La₄SnPbO₁₀ in #10 (+4.5% uniaxial strain along [010], other dimensions held) was studied in r²SCAN+rVV10, where its mean electron mass equals 0.43 electron masses. Within DFT-LDA, Mo₆AlSi in #123 is found to have a density of states within about 0.2 eV of the Fermi level of 0.863 states/eV per atom. Within GFN1-xTB (tight binding), Ge₇C in #215 (+1.6% biaxial strain in the (111) plane) is found to have a volume of 22 Å³ per atom. CrFe₂Pd in #225 was studied in LDA (VWN) (remark: not the ground state; doubtful), where its density of states within about 0.2 eV of the Fermi level equals 1.877 states/eV per atom, its mean Fermi velocity equals 1.755 10⁵ m/s, its spin polarisation near the Fermi level equals -36.11 % and its largest spin moment on one atom equals 1.884 μB. PbSnTeSe in #25 (-1.5% uniaxial strain along [100], other dimensions held) was studied in PET-OMAD-S (machine-learned potential), where its energy relative to the unstrained cell equals 1.476 meV/atom and its uniaxial stress, positive in tension equals -1.061 GPa. Fe₅In in #65 was studied in HSE06 hybrid DFT, where its volume equals 14 Å³ per atom. Pt₅Sn₂ in #123 (+2% uniaxial strain along [110], other dimensions held) was studied in r2SCAN meta-GGA, where its density of states within about 0.2 eV of the Fermi level equals 0.204 states/eV per atom, its energy relative to the unstrained cell equals 6.244 meV/atom and its uniaxial stress, positive in tension equals 5.375 GPa. C₃H₅N₉ in #2 (-1% biaxial strain in the (001) plane) was studied in HISS, where its calculated smallest direct gap equals 5.353 eV and its hole mass (harmonic mean over directions) equals 4.985 m_e. In the lab, C18H18Br2N2O2 (P-1) at ambient pressure shows a volume of 10.70 Å³/atom (296 K, diffraction). Within r²SCAN+D3(BJ), C₁₈H₁₈Br₂N₂O₂ in #2 (at 1 GPa) is found to have a volume of 9 Å³ per atom. Within r²SCAN+rVV10, Pd₃Pb in #221 is found to have a reflectance at 589 nm of 69.60 %, a refractive index at 589 nm of 3.255, an extinction coefficient at 589 nm of 4.972, a refractive index at 193 nm of 1.202 and an extinction coefficient at 193 nm of 1.826. Cu₂TiO₄ in #227 was studied in optB88-vdW, where its calculated band gap equals 0.0 eV. BiSbSeTe₂ in #160 was studied in PET-OMat-S+D3(BJ) (machine-learned potential) (remark: without LO-TO splitting), where its top optical phonon equals 177 cm⁻¹. Within r2SCAN meta-GGA, Fe₅Co₂Pt in #160 (+3% biaxial strain in the (0001) plane) is found to have a density of states within about 0.2 eV of the Fermi level of 0.582 states/eV per atom, a spin polarisation near the Fermi level of -51.48 %, a largest spin moment on one atom of 3.126 μB, an energy relative to the unstrained cell of 25.62 meV/atom and a mean in-plane stress, positive in tension of 10.82 GPa. YCo₂B₂ in #139 (on the lattice of YCo2P2) was studied in PBEsol+DMFT, where its calculated band gap equals 0.0 eV. BaTiBi2 in Cmcm was studied in PET-OMAD-S (machine-learned potential), where its energy of formation equals -0.5 eV per atom. As measured, Zr2InN (P63/mmc) has a = 3.27, c = 14.83 Å (MAX phase) and a density of 7.53 g/cm³ (hexagonal, X-ray density). Zr₂InN MAX phase was studied in r2SCAN meta-GGA, where its lattice constant a equals 3.293 Å, its lattice constant c equals 14.89 Å, its density equals 7.391 g/cm³, its mean distance to the nearest neighbour equals 2.486 Å, its shortest distance from Zr to its first shell of neighbours equals 2.274 Å and its longest distance from Zr to its first shell of neighbours equals 2.274 Å.